| Formula | Symmetry | Method | Calculated electronic band gap [eV] | measured |
|---|---|---|---|---|
| Ba2 O6 Ti1 Zr1 | #225 | HSE06 | 3.89 | Ba2 O6 Ti1 Zr1 (alloy, Pm-3m): band gap 3.3 eV (diffuse reflectance) |
| Al1 Mg2 Sr1 | #123 | PBEsol | 0.00 | - |